| Crystal | Symmetry | System | Functional | Cell volume per atom [Å³ per atom] | lab value |
|---|---|---|---|---|---|
| Al5Cu2Ni2Co | P4mm, No. 99 | - | PET-OMat-S (machine-learned potential) | 12.4 | - |
| InB6As3Sb4 | R3m | - | GGA-PBEsol | 18.0 | - |
| Al2Ge2Te7 | C2/m, No. 12 | - | GGA-PBEsol | 29.4 | - |
| P4S9 | P21/c, No. 14 | -1% uniaxial strain parallel to [100] | r2SCAN+D3(BJ) | 24.8 | unstrained P4S9 (P21/c): volume 25.03 Å³/atom (diffraction) |